Computed values

compound; space group; case; theory; remark; result; experiment
In4P3Cl3; P-1; +2% biaxial strain in the (001) plane; PBE+D3(BJ); -; "cell parameter a 4.229 Å; lattice parameter b 6.938 Å; c 8.619 Å; D_calc 4.335 g/cm3; average nearest-neighbor distance 2.558 Å; smallest first-neighbour distance of chlorine 2.641 Å"; -
Sc2GaAlO6; Cm, #8; -; MS2; -; theoretical E_gap 3.1 eV; -
RuNi2Si6; P-3m1, #164; cell parameters taken from RuMo2Si6; r2SCAN; -; "average nearest-neighbor distance 2.407 Å; mean distance between the nickel site and the 8 closest atoms 2.546 Å"; -
HfPtS4; P2/m, #10; -; PET-OMAD-S+D3(BJ) (machine-learned potential); -; volume per atom 18 Å³/atom; -
CoPtPdNi; Pmmm, #47; -; LAK; -; net magnetization 1.0 Bohr magnetons per atom; -
In6AlAs4Sb3; Imm2; -1% biaxial strain in the (001) plane; LDA; -; volume per atom 29 Å³/atom; -
MoSTe; F-43m, #216; -; PBE; -; "D_calc 6.178 g/cm3; average nearest-neighbor distance 2.532 Å; cell parameter a 10.32 Å; mean distance between the molybdenum site and the 3 closest atoms 2.366 Å"; -
Cu3Br2I; I4/mmm, #139; -; MACE-MPA-0 (machine-learned potential); -; lowest zone-centre optic mode frequency (negative when imaginary) -49.49 cm⁻¹; -
SrF2; Pmc21, #26; -; PET-MAD-S 1.6+D3(BJ) (machine-learned potential); -; volume per atom 17 Å³/atom; SrF2 (Fm-3m): volume 16.26 Å³/atom (diffraction)
Ti3Bi; P63/mmc, #194; -; WC; -; electronic density of states near the Fermi level (within about 0.2 eV) 1.500 states/eV per atom; -
Ni3SO6; R3; -; PBE0; -; net magnetization 0.2 Bohr magnetons per atom; -
Ge3C; Cm, #8; -; LDA; -; electronic density of states near the Fermi level (within about 0.4 eV) 0.162 states/eV per atom; -
Co2Ni2SiGe3; Pm, #6; -; PBEsol; -; formation energy per atom -0.4 eV/atom; -
In3Ga3N4As2; P3m1, #156; +2.25% strain along [0001], no Poisson relaxation; PBE; -; electronic density of states near the Fermi level (within about 0.4 eV) 0.183 states/eV per atom; -
SnBiSbTe4; -; 2D slab; PW91; -; electron affinity χ 4.4 eV; -
RbPbI2Br; P4/mmm, #123; external pressure of 2 GPa; PBE; -; theoretical lowest direct bandgap 1.140 eV; -
Ge3Si; R3m, #160; -3% biaxial strain parallel to (10-10); Tersoff (force field); -; "E(ε) − E(0) 23.47 meV atom⁻¹; average in-plane stress (tensile positive) -5.967 GPa"; -
CrPd3Co2O6; C2/m, #12; +0.75% biaxial strain parallel to (001); PBEsol; -; "d_max from Cr to its first coordination shell 1.942 Å; strain perpendicular to the (001) plane -0.438 %"; -
In3GaTe2Se2; -; 2D slab, -2% in-plane uniaxial strain perpendicular to the shortest lattice vector; HSE06; doubtful; electron affinity χ 4.0 eV; -
Sc2AlN3; P-3m1, #164; external pressure of 3 GPa; HSE03; -; theoretical lowest direct bandgap 2.857 eV; -
HfWNbN3; Imm2, #44; external pressure of 16 GPa; PET-OMat-S (machine-learned potential); -; volume per atom 11 Å³/atom; -
K3TaNb2O9; P4mm, #99; +4.5% shear, axes [110] and [001]; PBEsol; doubtful: the cells may differ in a second way, such as a distortion that only some of them made, so their differences needn't come from the stated change; "average nearest-neighbor distance 2.082 Å; smallest first-neighbour distance of oxygen 1.893 Å; d_max from O to its first coordination shell 2.139 Å"; -
SnGeSi2O8; Cmm2, #35; -; HSEsol; -; theoretical E_gap 4.0 eV; -
ZnTe; F-43m, #216; -; GW (G₀W₀@PBE); -; theoretical E_gap 2.3 eV; band gap 2.25 eV (cubic, 300 K)